Computed values

CoPd3PtNi4 (space group Fmm2) by r2SCAN meta-GGA -> volume 13 Å³/atom
Ge4Pt2TaZr3 (space group Cm, No. 8) by vdW-DF3-opt2 -> volume 18 Å³/atom
SrY2O4 (space group Fd-3m) by MACE-MPA-0 (machine-learned potential) -> volume 17 Å³/atom [expt.: SrY2O4 (Pnma): volume = 14.58 Å³/atom (diffraction)]
Ba3SiS2O3 (space group R3m) by HSE06 hybrid DFT -> volume 24 Å³/atom
Zr2NiSi2 (space group C2/m) by DFT (PBEsol) -> volume 16 Å³/atom
BrIZr (space group Cm, No. 8) by rVV10 -> volume 30 Å³/atom
Au2In2Ni3 (space group R-3m, No. 166) by r2SCAN meta-GGA -> volume 16 Å³/atom
Hf3TiZn (space group Cmcm) by PET-MAD-S 1.6 (machine-learned potential) -> volume 20 Å³/atom
ordered Hf1.5Zr1.5Fe4In (space group Cm, No. 8) by HSE06 hybrid DFT -> volume 15 Å³/atom
TiAuIn (space group Cmcm) by SevenNet-0 (machine-learned potential) -> volume 19 Å³/atom
Al5NiTi (space group Cm, No. 8) by SevenNet-0 (machine-learned potential) -> volume 16 Å³/atom
As4BiPt4Sb3 (space group R3, No. 146) by DFT (PBEsol) -> volume 20 Å³/atom
ordered CuAl0.5In0.5O2 (space group P2/m, No. 10) by DFT (PBEsol) -> volume 12 Å³/atom
Ga5NiSc6 (space group Cmmm, No. 65) by DFT (PBEsol) -> volume 18 Å³/atom
CoRh2 (space group P-3m1, No. 164) by DFT (PBEsol) -> volume 13 Å³/atom
Ca2O7V2 (space group C2/m, No. 12) by MACE-MPA-0 (machine-learned potential) -> volume 15 Å³/atom
Al3GaIn2N7Sc (space group Cm, No. 8) by MACE-MPA-0 (machine-learned potential) -> volume 13 Å³/atom
In2AlGa5P6Sb2 (space group Cm) by PET-OMAD-S (machine-learned potential) -> volume 23 Å³/atom
In4PtSc5 (space group P4/mmm, No. 123) by PET-OMat-S (machine-learned potential) -> volume 22 Å³/atom
IrRh5Co8 (space group C2) by r2SCAN meta-GGA (remark: doubtful) -> volume 12 Å³/atom
HgSe (space group Cmc21) by HSE06 hybrid DFT -> volume 30 Å³/atom [expt.: HgSe (F-43m): volume = 28.07 Å³/atom (diffraction)]
Mg2Au3AgHg3 (space group Cm) by r2SCAN meta-GGA -> volume 19 Å³/atom
Fe3Ni2Pd2Pt2 (space group Cm, No. 8) by SevenNet-0 (machine-learned potential) (remark: doubtful: it relaxed to a cell whose proportions differ from the given one's by over 8%) -> volume 13 Å³/atom
Ca2SiSe4 (space group Cmmm) by mBEEF -> volume 28 Å³/atom
MgO3Ti perovskite (space group Pnma, No. 62) by rigid-ion Morse (force field) -> volume 10 Å³/atom [expt.: MgO3Ti (R-3): volume = 10.25 Å³/atom (diffraction)]
MgPSn (space group P4/nmm, No. 129) by r2SCAN meta-GGA -> volume 26 Å³/atom
HfTi3Mn2 (space group P4/mmm) by HISS -> volume 15 Å³/atom
ordered MnNi6In0.5Ga0.5 (space group I4/mmm, No. 139) by DFT (PBEsol) -> volume 11 Å³/atom
LaNNi2Sb (space group Cmcm, No. 63) by BLYP -> volume 18 Å³/atom
AlB2N3 (space group P6_3/mcm, No. 193) by rVV10 -> volume 11 Å³/atom
AgCuAl2Te4 (space group I-42m) by SOGGA -> volume 28 Å³/atom
AuIn2Pt11Sc2 (space group I4/mmm, No. 139) by PET-OMAD-S (machine-learned potential) -> volume 16 Å³/atom